{"formula": "Ge3C (11-20)", "sg": "No. 156", "case": "7.2 Å film", "xc": "r2SCAN meta-GGA", "electron affinity [eV]": 4.36}
{"formula": "cesium magnesium chloride (CsMgCl3)", "sg": "No. 194", "case": "(10-10) slab, 6.2 Å film", "xc": "DFT-LDA", "electron affinity [eV]": 0.58}
{"formula": "Ga2Al2SiO8", "sg": "C2/m", "case": "(001) surface, 7.4 Å film", "xc": "DFT-LDA", "electron affinity [eV]": 5.45}
{"formula": "ordered Hg0.5Zn0.5S0.5Se0.5 (11-20)", "sg": "No. 156", "case": "8.0 Å film", "xc": "PW91", "electron affinity [eV]": 4.36}
{"formula": "CdZn3O4", "sg": "Cm", "case": "(010) surface, 5.0 Å film", "xc": "DFT (PBE)", "electron affinity [eV]": 4.58}
{"formula": "indium sulfide (InS)", "sg": "No. 187", "case": "2D sheet, 2 layers", "xc": "PBE0@PBE", "electron affinity [eV]": 4.10}
{"formula": "α-LiAlO2 (11-20)", "case": "12.7 Å film", "xc": "PBEsol+D3", "electron affinity [eV]": 2.28}
{"formula": "Ca3S2Se (11-20)", "sg": "No. 187", "case": "4.0 Å film", "xc": "DFT (PBEsol)", "electron affinity [eV]": 2.43}
{"formula": "2H-WS2", "sg": "No. 194", "case": "2D sheet, 3 layers", "xc": "rev-vdW-DF2", "electron affinity [eV]": 4.22, "expt.": "WS2 (R3m): electron affinity 3.62 eV (film, 1 layer, inverse photoemission with UPS)"}
{"formula": "Mo2SSe3", "sg": "P2/m", "case": "sheet, 2 layers", "xc": "DFT-LDA", "electron affinity [eV]": 4.14}
{"formula": "4H-SiC (10-10)", "case": "8.0 Å film, hydrogen-capped", "xc": "HSE03", "electron affinity [eV]": 2.00}
{"formula": "orthorhombic As", "case": "2D sheet, 1 layer", "xc": "r2SCAN meta-GGA", "electron affinity [eV]": 3.81}